Computed values

Task: estimate the r²SCAN result for CaAgP (P63/mmc).
Answer: heat of formation -0.85 eV per atom

Q: What does r2SCAN, Reuss's bound at 300 K give for ScZrN2 (P4/mmm)?
A: The r2SCAN-calculated K_Reuss at 300 K is 232.7 GPa.

Q: What does r2SCAN0 give for Y8MoSi7O28 (Cm)?
A: The calculated bandgap energy is 4.49 eV.

Task: estimate the r²SCAN result for NiZn3 (I4/mmm).
Answer: atomic volume 12.6 Å³ per atom

Q: What does r2SCAN+D3 give for 3R-niobium diselenide?
A: The crystallographic density Dx is 6.23 g/cc, the decomposition energy ΔEd (compound minus competing phases) is -44 meV atom⁻¹ and the N(EF) is 0.37 per eV per atom.
Experimentally, NbSe2 (hexagonal, P63/mmc) has a density of 6.3 g/cm³ (298 K).

Task: estimate the r2SCANh result for ZrGe11N16 (Pm).
Answer: atomic volume 12.6 Å³ per atom

Q: What does r²SCAN give for VNi4Zn3 (I4/mmm)?
A: The compression modulus is 169 GPa.

Task: estimate the r²SCAN result for the (111) face of iridium.
Answer: surface energy σ 2.53 J/m^2

Q: What does r2SCAN+U give for Ca2V3O8 (C2/m)?
A: The ΔG(*OH) is -0.12 eV, the O₂ evolution overvoltage is 1.69 V and the ΔG_O* − ΔG_OH* is 0.61 eV.

Task: estimate the DD-r2SCANH with spin-orbit coupling result for Mg2SeS (R-3m).
Answer: calculated bandgap energy 3.57 eV

Q: What does r²SCAN give for the (40-1) surface of GaNbO4 (C2/m)?
A: The surface energy σ is 0.77 J/m^2.

Task: estimate the GGA-PBEsol result for SrZnBi2 (I4/mmm).
Answer: crystallographic density Dx 8.35 g/cc, decomposition energy ΔEd (compound minus competing phases) 38 meV atom⁻¹ and N(EF) 0.26 per eV per atom

Task: estimate the G0W0 from r2SCAN, with the vacuum from r2SCAN result for the (110) surface of LaGaO3 (Pm-3m) (remark: the crystal distorts in a learned potential).
Answer: G0W0 electron affinity of the most stable surface 2.63 eV and IP (G0W0, most stable surface) 7.67 eV

Q: What does r²SCAN give for PdAsS (P213)?
A: The atomic volume is 17.9 Å³ per atom.
Experimentally, it has a volume of 17.56 Å³/atom (diffraction).

Task: estimate the r2SCAN+rVV10 result for K3Mg2F7 (I4/mmm).
Answer: calculated bandgap energy 7.67 eV

Q: What does r²SCAN give for NiSi3 (P21/m)?
A: The heat of formation is -0.13 eV per atom.

Task: estimate the r²SCAN result for the F_i defect in Ti5Si2Sb (I4/mcm).
Answer: binding energy of a single interstitial F atom 4.45 eV, volume occupied by a single inserted F atom 5.1 Å^3 and ΔM_tot of the cell on adding one F atom 0.00 Bohr magnetons

Task: estimate the MS2 result for Sc17Ru9Hg9 (Cm).
Answer: net magnetic moment μ 0.00 μB per atom

Q: What does an optimally tuned hybrid with spin-orbit coupling give for AgBiF4 (I41/amd)?
A: The calculated bandgap energy is 6.46 eV.

Task: estimate the r2SCAN+U result for FeV2O6 (C2/c).
Answer: ΔG(*OH) 0.84 eV, O₂ evolution overvoltage 1.09 V, ΔG_O* − ΔG_OH* 2.32 eV and absolute deviation of the OH* → O* reaction free energy from 1.6 eV 0.72 eV

Q: What does r²SCAN give for the (103) face of CdGe2Te3 (Immm) (remark: on (103), next to Ge and Te)?
A: The kinetic barrier to dissociative adsorption of H2 gas with the r2SCAN meta-GGA is 1.222 eV and the ETS(H2 dissociation, r²SCAN) is 1.22 eV.

Q: What does GGA-PBEsol give for the (101) face of Hf2Zr2N3 (C2/m)?
A: The surface energy σ is 1.82 J/m^2.

Task: estimate the RPBE result for the (01-18) face of Zr4CN3 (R-3m) (slab: large).
Answer: H adsorption energy (RPBE) -0.03 eV

Task: estimate the HSE result for Y2HgO4 (C2/m).
Answer: net magnetic moment μ 0.00 μB per atom